Computed values

Q: What does the RPA on formation and cohesion (on PBEsol's orbitals) give for L12 TiNi3 (Pm-3m) (remark: from hcp Ti)?
A: The ACFDT-RPA formation energy is -0.43 eV atom⁻¹.
Experimentally, TiNi3 (hexagonal, P63/mmc) has a formation enthalpy of -139.3 kJ/mol (298 K).

Task: estimate the r²SCAN+U result for Cr4Sr3O7 (Cmmm, orthorhombic).
Answer: average volume per atom 13.7 Å3/atom

Q: What does r²SCAN+U give for NaGeVSiO6 (C2, monoclinic)?
A: The formation enthalpy is -2.50 eV atom⁻¹.

Q: What does r²SCAN+U give for CrCu4TeBr6 (I-4m2, tetragonal)?
A: The incompressibility is 26 GPa.

Q: What does PBE give for Sn2SiO6 (P4_2/mnm, tetragonal)?
A: The average volume per atom is 10.9 Å3/atom.

Task: estimate the HSE06 result for GaLa2PS6 (Pc, monoclinic).
Answer: theoretical E_g 2.92 eV

Task: estimate the r2SCAN result for InAg2Sr2 (P4/mbm, tetragonal) (element: H).
Answer: average binding energy of interstitial H 0.24 eV atom⁻¹, ΔV/V_0 on H insertion 4.9 %, inserted H per f.u. 2, energy above competing phases after full H insertion 175 meV atom⁻¹ and magnitude of the volume change per added H atom 3.5 Å^3

Q: What does r²SCAN+U give for FeYSbO6 (P312, trigonal) (remark: the magnetic order is undecided)?
A: The magnetic moment is 0.44 Bohr magnetons per atom.

Q: What does r2SCAN give for W2YAgO8 (P-1, triclinic)?
A: The formation enthalpy is -2.42 eV atom⁻¹.

Q: What does r2SCAN give for Fe8Rh3Al (Pmmm)?
A: The largest atomic magnetic moment is 3.25 Bohr magnetons, the μ_0M is 1.90 T, the magnitude of the spin polarisation P at the Fermi energy is 53 % and the ferromagnetic stabilization energy relative to the lowest competing magnetic order is 24 meV per magnetic atom.

Task: estimate the HSE06 result for Bi2ZnBa2 (Ibam, orthorhombic).
Answer: theoretical E_g 0.55 eV

Q: What does r²SCAN+rVV10 give for Ni2Ba2GeP (Pnma, orthorhombic)?
A: The theoretical E_g is 0.00 eV.

Task: estimate the r2SCAN result for RbNa2As (Fm-3m).
Answer: ρ_calc 3.26 g/cm³, energy relative to the most stable decomposition products 43 meV atom⁻¹ and atomisation energy per atom 1.91 eV atom⁻¹

Task: estimate the r2SCAN result for Al2Ti (P4/nmm, tetragonal).
Answer: average volume per atom 15.7 Å3/atom
Measurements on Al2Ti (Cmmm) find a volume of 16.09 Å³/atom (diffraction).

Task: estimate the a learned potential, quasi-harmonic to first order, on a structure that the potential relaxed and DFT didn't result for Sc2CF2 (R-3m, rhombohedral).
Answer: average linear thermal expansion coefficient at 300 K (machine-learning potential) 12.6 ppm/K, thermodynamic Grüneisen parameter at 300 K computed with a machine-learned interatomic potential 0.41, α_V K_T (300 K, ML potential) 1.03 MPa/K, MLIP-predicted coefficient of thermal expansion α_a at 300 K 9.7 ppm/K, b-axis CTE at 300 K (ML potential) 9.7 ppm/K and MLIP-predicted c-axis CTE at 300 K 18.2 ppm/K

Q: What does r2SCAN give for CdGeN2 (I-42d, tetragonal)?
A: The magnetic moment is 0.00 Bohr magnetons per atom.

Q: What does r2SCAN give for UGaGe (Cc) (remark: the crystal is unstable)?
A: The negative of the reaction energy with ice is 3.92 eV per molecule.

Task: estimate the r²SCAN+U result for NiSnO2(OH)2 (Fdd2).
Answer: ρ_calc 5.73 g/cm³ and energy relative to the most stable decomposition products -27 meV atom⁻¹

Q: What does PBE give for Pb2CdCa3 (P-3m1, trigonal)?
A: The formation enthalpy is -0.50 eV atom⁻¹.

Task: estimate the r2SCAN result for La2PdSi3 (P6/mmm).
Answer: formation enthalpy -0.98 eV atom⁻¹

Q: What does PBEsol+DMFT at 600 K, paramagnetic give for La2Mn2O2S3 (I-4m2) (double counting: following, kelvin: 600)?
A: The paramagnetic DFT+DMFT gap is 2.8 eV, the maximum persistent local magnetic moment along one axis in the paramagnetic state (DMFT) is 4.7 Bohr magnetons and the largest equal-time local moment along one axis in DMFT is 4.76 Bohr magnetons.

Task: estimate the r²SCAN+rVV10 result for GaEuHF4 (P4/nmm, tetragonal).
Answer: ρ_calc 4.84 g/cm³, energy relative to the most stable decomposition products 85 meV atom⁻¹ and atomisation energy per atom 4.44 eV atom⁻¹

Task: estimate the r2SCAN result for VTlO3 (Pbcm, orthorhombic).
Answer: formation enthalpy -2.10 eV atom⁻¹

Q: What does r²SCAN+rVV10 give for ZrMg2Br6 (P2_1/m, monoclinic)?
A: The average volume per atom is 26.3 Å3/atom.

Task: estimate the r2SCAN result for Cr2CaTe4 (Imma, orthorhombic).
Answer: formation enthalpy -0.80 eV atom⁻¹

Task: estimate the r²SCAN+rVV10 result for CsAgCu2Te2 (C2/m).
Answer: average volume per atom 26.4 Å3/atom

Task: estimate the r2SCAN result for GaTa2C MAX phase.
Answer: modulus of rigidity (G) 121.9 GPa and Young's modulus 307 GPa

Q: What does r2SCAN give for Au2AgGd2 (Immm, orthorhombic)?
A: The formation enthalpy is -0.66 eV atom⁻¹.

Q: What does r2SCAN give for Ni3B (Pnma)?
A: The incompressibility is 251 GPa.

Q: What does r²SCAN+rVV10 give for VCsCl6 (R-3m, rhombohedral)?
A: The formation enthalpy is -1.56 eV atom⁻¹.

Task: estimate the r2SCAN result for PaKF6 (P-31c, trigonal).
Answer: ρ_calc 3.99 g/cm³ and atomisation energy per atom 5.40 eV atom⁻¹

Q: What does r²SCAN linear response, Monte Carlo give for TcSrO3 (Pm-3m, cubic)?
A: The Néel temperature from linear-response theory is 913 K.
Experiment gives TcSrO3 (Pm-3m) a Néel temperature of 1023 K.